Calculations on gamma-Li$_3$PS$_4$ with PET-OMat-S (machine-learned potential) yield a mean atomic volume of 20 Å3/atom.

Calculations on InAlNSb (R3m) (-1% biaxial strain in the (0001) plane) with DFT (LDA) yield a mean atomic volume of 21 Å3/atom.

Calculations on rhombohedral Lu$_2$SbBi (#166) with PET-OMat-S (machine-learned potential) yield a mean atomic volume of 29 Å3/atom.

With DFT (PBE), we obtain for cubic RuVSi (#216) a mean atomic volume of 16 Å3/atom.

With rigid-ion Morse (force field), we obtain for tetragonal Zn$_3$MgO$_4$ (#121) ((100)-plane biaxial strain: +1.5%) a mean atomic volume of 12 Å3/atom.

Calculations on In₂AlGaMg₂O₈ (Pm, #6) (+2% uniaxial strain along [001]) with SevenNet-l3i5 (machine-learned potential) yield a mean atomic volume of 12 Å3/atom.

Calculations on rhombohedral Ga$_2$SeS (#160) with PBE+D3(BJ) yield a mean atomic volume of 23 Å3/atom.

Calculations on sphalerite ZnTe ((001)-plane biaxial strain: +1%) with r²SCAN+D3(BJ) yield a mean atomic volume of 28 Å3/atom. Measurements on unstrained ZnTe (F-43m) find a volume of 28.08 Å³/atom (diffraction).

Calculations on monoclinic Ga$_3$InN$_4$ (#6) with RPBE yield a mean atomic volume of 13 Å3/atom.

With DFT (r2SCAN), we obtain for tetragonal ZrTiSn$_2$O$_6$ (#123) a mean atomic volume of 13 Å3/atom.

With DFT (PBE), we obtain for α-ZrSi (Pnma) a mean atomic volume of 18 Å3/atom. In experiments on ZrSi (Pnma), the volume is 17.41 Å³/atom (diffraction).

With DFT (PBE), we obtain for CeCuBi (F-43m) a mean atomic volume of 26 Å3/atom.

Calculations on trigonal Nb$_4$Zr$_2$C$_3$N$_3$ (#156) with SevenNet-0 (machine-learned potential) yield a mean atomic volume of 12 Å3/atom.

With EAM (force field), we obtain for MgFeAu (Amm2) (at 5 GPa) (remark: doubtful: it relaxed to a cell whose proportions differ from the given one's by over 8%) a mean atomic volume of 16 Å3/atom.

Calculations on rhombohedral GaSbSeTe$_2$ (#160) with PBE+D3(BJ) yield a mean atomic volume of 27 Å3/atom.

With AM05, we obtain for cubic TiZrBa$_2$O$_6$ (#225) (relaxed from Fm-3m) a mean atomic volume of 14 Å3/atom.